Simulation summary

Q: What does r2SCAN give for ScInSi2O7 (C2)?
A: The volume is 11.8 Å³/atom.

Task: estimate the PET-OMat-S (machine-learned potential) result for ZnCdO2 (P4/mmm).
Answer: volume 12.2 Å³/atom

Q: What does PBEsol give for MgZn4O5 (R3m) (+1% biaxial strain in the (10-10) plane)?
A: The volume is 12.0 Å³/atom.

Q: What does PBE+D3(BJ) give for TiPt2Se6 (P-3m1) (-1.2% uniaxial strain along [1-100])?
A: The volume is 20.4 Å³/atom.

Task: estimate the PBEsol result for Y2Re4SnGeC2 (Amm2).
Answer: volume 16.6 Å³/atom

Task: estimate the r2SCAN+rVV10 result for NaAuSe (P4/nmm).
Answer: volume 20.9 Å³/atom

Q: What does LAK give for 2H-gallium arsenide (at 2 GPa)?
A: The volume is 23.3 Å³/atom.
In the lab, GaAs (F-43m) at ambient pressure shows a volume of 22.59 Å³/atom (diffraction).

Task: estimate the optB86b-vdW result for SnZr2CGe2 (P3m1).
Answer: volume 21.6 Å³/atom